{"compound": "Mg3 Pt2", "space_group": "P-3m1, No. 164", "method": "GGA-PBEsol", "elastic constant C33 [GPa]": 176.6, "elastic constant C44 [GPa]": 38.31, "Poisson's ratio (Hill average)": 0.313, "longitudinal speed of sound in a polycrystal [km/s]": 4.170, "transverse speed of sound in a polycrystal [km/s]": 2.176, "elastic Debye temperature [K]": 275.3}
{"compound": "fluorite-type silica", "method": "HSE06+BSE", "refractive index at 589 nm with excitons": 2.020, "measured": "SiO2 (amorphous): refractive index = 1.458 (fibre core)"}
{"compound": "Bi1 Cu3", "space_group": "I4/mmm, No. 139", "method": "GGA-PBEsol", "formation energy [eV per atom]": 0.3}
{"compound": "Al2 Ga2 S5 Se1", "space_group": "C2, No. 5", "method": "HSE06 hybrid DFT", "volume [Å³ per atom]": 18}
{"compound": "Ba2GeTe3", "space_group": "P-3m1", "method": "HSE06 hybrid DFT", "formation energy [eV per atom]": -1.3}
{"compound": "Ba2 O6 Sc1 Ta1", "space_group": "P4/mmm, No. 123", "method": "GGA-PBEsol", "formation energy [eV per atom]": -3.3}
{"compound": "La2 Na1 S1 Se3 Tl1", "space_group": "C2/m, No. 12", "system": "C2/m order with 42% unlike pairs", "method": "GGA-PBEsol", "formation energy [eV per atom]": -1.6}
{"compound": "TaWCr2C4", "space_group": "C2/m", "method": "GGA-PBEsol", "density of states within about 0.2 eV of the Fermi level [states/eV per atom]": 0.519, "spin polarisation near the Fermi level [%]": 21.53, "shear modulus (Hill average) [GPa]": 172.9, "Young's modulus (Hill average) [GPa]": 437.3, "largest spin moment on one atom [μB]": 1.399, "Poisson's ratio (Hill average)": 0.265}
{"compound": "Ni2 S1 Se2", "space_group": "R-3m, No. 166", "system": "at 6 GPa", "method": "DFT-LDA", "density of states within about 0.2 eV of the Fermi level [states/eV per atom]": 0.613}
{"compound": "HfTiSi4C6", "space_group": "Cm", "method": "GGA-PBEsol", "hole mass (harmonic mean over directions) [m_e]": 1.071, "median energy of the optical transitions [eV]": 4.348}
{"compound": "Ge3 Ti4 V1", "space_group": "I4/mcm, No. 140", "system": "+1.2% uniaxial strain along [110]", "method": "GGA-PBEsol", "density of states within about 0.4 eV of the Fermi level [states/eV per atom]": 0.884, "energy relative to the unstrained cell [meV/atom]": 1.835, "uniaxial stress, positive in tension [GPa]": 3.343}
{"compound": "half-Heusler hafnium nickel tin", "space_group": "F-43m, No. 216", "method": "BLYP", "volume [Å³ per atom]": 20, "measured": "volume = 18.76 Å³/atom (diffraction)"}
{"compound": "Cd4 Mn6 S3 Se6 Te1", "space_group": "Pm, No. 6", "method": "HSE06 hybrid DFT", "net magnetic moment [μB per atom]": 1.5}
{"compound": "Br1 I1 N2 Zr2", "space_group": "Pmm2, No. 25", "method": "r2SCAN+D3(BJ)", "formation energy [eV per atom]": -1.9}
{"compound": "PZT 50/50 (Pb2ZrTiO6)", "space_group": "P4/mmm, No. 123", "method": "GW (G0W0@HSE06)", "calculated band gap [eV]": 3.3}
{"compound": "HfZr4In", "space_group": "Cmmm", "method": "HSE12s+SOC", "volume [Å³ per atom]": 23}
{"compound": "Co4 Nb1 Ru1", "space_group": "F-43m, No. 216", "system": "+1.5% biaxial strain in the (111) plane, other dimensions held", "method": "GGA-PBEsol", "energy relative to the unstrained cell [meV/atom]": 8.518, "mean in-plane stress, positive in tension [GPa]": 7.926}
{"compound": "Mo1 Pt1 S4", "space_group": "C2/m, No. 12", "method": "GFN1-xTB (tight binding)", "remark": "doubtful: it relaxed to a cell whose proportions differ from the given one's by over 8%", "lowest optical phonon at the zone centre (negative if imaginary) [cm⁻¹]": -193.4}
{"compound": "CoPt2Ni9", "space_group": "P4/mmm", "system": "+0.8% uniaxial strain along [100]", "method": "r2SCAN meta-GGA", "density of states within about 0.4 eV of the Fermi level [states/eV per atom]": 1.103, "spin polarisation near the Fermi level [%]": -71.78, "largest spin moment on one atom [μB]": 2.050, "energy relative to the unstrained cell [meV/atom]": 0.374, "uniaxial stress, positive in tension [GPa]": 1.410}
{"compound": "Ba2 Br1 Cl1 N6", "space_group": "Pm, No. 6", "method": "PET-MAD-S 1.6 (machine-learned potential)", "volume [Å³ per atom]": 20}
{"compound": "CsCl-type germanium telluride", "method": "HSE06 hybrid DFT", "density of states within about 0.2 eV of the Fermi level [states/eV per atom]": 0.505, "mean Fermi velocity [10⁵ m/s]": 11.30}
{"compound": "Ag2 Ba1 Se4 Si1", "space_group": "I-42m, No. 121", "method": "M06-SX", "mean electron effective mass [electron masses]": 0.18}
{"compound": "Sr2SeTe", "space_group": "P4/nmm", "method": "DFT-LDA", "volume [Å³ per atom]": 37}
{"compound": "Al4 Pt2 Ru1", "space_group": "C2/m, No. 12", "method": "SevenNet-0 (machine-learned potential)", "formation energy [eV per atom]": -0.7}